How well do first-principles methods describe Na3Y(CO3)3 (Ama2)?

Volume: calculated: r2SCAN+rVV10 11.61 Å³/atom; hybrid DFT (HSE06) 11.91 Å³/atom; DFT (r2SCAN) 11.77 Å³/atom | expt.: 11.75 Å³/atom (293 K, diffraction)